crystal & space group & system & expt. & functional & remark & result \\
\hline
Pt2S3Se & - & sheet & - & HSEsol & - & calculated width of the largest electronic gap close to E$_{F}$ 2.374 eV; calculated HOMO-LUMO energy gap ΔE$_{HL}$ 2.374 eV \\
21R-SiC & R3m & Cd$_{Si}$ (site 3 of 7), 4.76% Cd substitution & undoped SiC (21R, R3m): band gap = 2.86 eV (exciton energy gap, at 4.2 or 6 K) & hybrid DFT (HSE06) & - & calculated width of the largest electronic gap close to E$_{F}$ 1.372 eV; calculated HOMO-LUMO energy gap ΔE$_{HL}$ 0.095 eV; total spin moment m$_{s}$ of the cell 2 μB; max. atomic spin moment m$_{s}$ 0.259 μB \\
triclinic Cd4 Ge1 O16 Sn5 & P$\bar{1}$ & neutral V$_{O}$ (site 7 of 8), 26-site supercell & - & optB88-vdW & - & calculated width of the largest electronic gap close to E$_{F}$ 0.344 eV; calculated HOMO-LUMO energy gap ΔE$_{HL}$ 0.058 eV \\
rhombohedral ordered In$_{0.125}$Ga$_{0.875}$P & R3m & - & - & r2SCAN+rVV10 & - & calculated width of the largest electronic gap close to E$_{F}$ 1.465 eV; calculated HOMO-LUMO energy gap ΔE$_{HL}$ 1.465 eV \\
H4MnPO5F & P-1 & - & - & HSE06+SOC & - & calculated width of the largest electronic gap close to E$_{F}$ 5.104 eV; calculated HOMO-LUMO energy gap ΔE$_{HL}$ 5.104 eV; max. atomic spin moment m$_{s}$ 4.626 μB; magnitude of the largest atomic orbital magnetic moment 0.000 μB \\
orthorhombic Al1 As1 In1 Sb1 & Pmn2$_{1}$ & neutral V$_{As}$, 32-site supercell & - & r2SCAN+D4 & - & calculated width of the largest electronic gap close to E$_{F}$ 0.231 eV; calculated HOMO-LUMO energy gap ΔE$_{HL}$ 0.000 eV \\
monoclinic In2 Te5 & C2/m & neutral V$_{In}$, 35-site supercell & - & r2SCAN+rVV10 & - & calculated width of the largest electronic gap close to E$_{F}$ 0.978 eV; calculated HOMO-LUMO energy gap ΔE$_{HL}$ 0.000 eV \\
rhombohedral Ca3 Lu4 O9 & R3 & - & - & DD-RSH-CAM+SOC & - & calculated width of the largest electronic gap close to E$_{F}$ 6.917 eV; calculated HOMO-LUMO energy gap ΔE$_{HL}$ 6.917 eV \\
rhombohedral K1 Lu1 O2 & R$\bar{3}$m & - & - & TM & - & calculated width of the largest electronic gap close to E$_{F}$ 3.481 eV; calculated HOMO-LUMO energy gap ΔE$_{HL}$ 3.481 eV \\
HfI4 & P2/c & - & - & HSE06+D3 & - & calculated width of the largest electronic gap close to E$_{F}$ 3.122 eV; calculated HOMO-LUMO energy gap ΔE$_{HL}$ 3.122 eV \\
monoclinic As1 F1 Hf1 O4 & C2/m & Se$_{O}$ (site 1 of 3), site fraction 1/16 & - & DFT (LDA) & - & calculated width of the largest electronic gap close to E$_{F}$ 2.837 eV; calculated HOMO-LUMO energy gap ΔE$_{HL}$ 2.837 eV \\
Cd2SeTe & Pm & neutral Te vacancy (site 1 of 3), 24-atom cell & - & HSE12 & - & calculated width of the largest electronic gap close to E$_{F}$ 1.768 eV; calculated HOMO-LUMO energy gap ΔE$_{HL}$ 1.768 eV \\
monazite-type LaAsO4 & P21/c & - & - & DD-PBE0 & - & calculated width of the largest electronic gap close to E$_{F}$ 7.490 eV; calculated HOMO-LUMO energy gap ΔE$_{HL}$ 7.490 eV \\
monoclinic B2 Fe1 O4 & C2/c & - & - & hybrid DFT (HSE06) & not the ground state & calculated width of the largest electronic gap close to E$_{F}$ 3.554 eV; calculated HOMO-LUMO energy gap ΔE$_{HL}$ 3.554 eV; max. atomic spin moment m$_{s}$ 3.613 μB \\
orthorhombic K1 Mg1 Si1 Te4 Tl1 & I222 & Se$_{Te}$, site fraction 1/16 & - & hybrid DFT (HSE06) & - & calculated width of the largest electronic gap close to E$_{F}$ 2.369 eV; calculated HOMO-LUMO energy gap ΔE$_{HL}$ 2.369 eV \\
rhombohedral Ag3 K1 Na2 P2 & R$\bar{3}$m & Ni$_{Ag}$, site fraction 1/12 & - & DD-RSH-CAM & - & calculated width of the largest electronic gap close to E$_{F}$ 1.204 eV; calculated HOMO-LUMO energy gap ΔE$_{HL}$ 1.204 eV; total spin moment m$_{s}$ of the cell 1 μB; max. atomic spin moment m$_{s}$ 1.027 μB \\
monoclinic Al1 As5 Ga6 P2 & Cm & Zn$_{Ga}$ (site 6 of 6), site fraction 1/12 & - & DFT (PBEsol) & - & calculated width of the largest electronic gap close to E$_{F}$ 0.867 eV; calculated HOMO-LUMO energy gap ΔE$_{HL}$ 0.000 eV \\
trigonal S1 Zn1 & P3m1 & - & S1 Zn1 (cubic, F-43m): band gap = 3.8 eV (single crystal) & DD-RSH-CAM & - & calculated width of the largest electronic gap close to E$_{F}$ 4.025 eV; calculated HOMO-LUMO energy gap ΔE$_{HL}$ 4.025 eV \\
tetragonal zircon BiVO$_{4}$ & I4$_{1}$/amd & - & - & r2SCANh & - & calculated width of the largest electronic gap close to E$_{F}$ 3.704 eV; calculated HOMO-LUMO energy gap ΔE$_{HL}$ 3.704 eV \\
orthorhombic Ca1 F6 Zr1 & Cmme & Sr$_{Ca}$, site fraction 1/4 & - & DFT (PBEsol) & - & calculated width of the largest electronic gap close to E$_{F}$ 6.466 eV; calculated HOMO-LUMO energy gap ΔE$_{HL}$ 6.466 eV \\
orthorhombic K2 Po2 Zn1 & Ibam & - & - & DFT (r2SCAN) & - & calculated width of the largest electronic gap close to E$_{F}$ 1.754 eV; calculated HOMO-LUMO energy gap ΔE$_{HL}$ 1.754 eV \\
monoclinic Hg1 S3 Te1 Zn3 & Cm & Cd$_{Hg}$, site fraction 1/4 & - & DFT (r2SCAN) & - & calculated width of the largest electronic gap close to E$_{F}$ 0.466 eV; calculated HOMO-LUMO energy gap ΔE$_{HL}$ 0.466 eV \\
tetragonal Ba1 O3 Zr1 & I4/mcm & Sr$_{Ba}$, site fraction 1/8 & undoped Ba1 O3 Zr1 (Pm-3m): band gap = 4.97 eV (powder, 295 K, diffuse reflectance) & hybrid DFT (HSE06) & - & calculated width of the largest electronic gap close to E$_{F}$ 4.816 eV; calculated HOMO-LUMO energy gap ΔE$_{HL}$ 4.816 eV \\
trigonal Cs1 F6 Fe1 Ga1 & P312 & neutral Ga$_{i}$, 27-site supercell & - & DFT (PBEsol) & - & calculated width of the largest electronic gap close to E$_{F}$ 1.299 eV; calculated HOMO-LUMO energy gap ΔE$_{HL}$ 0.000 eV \\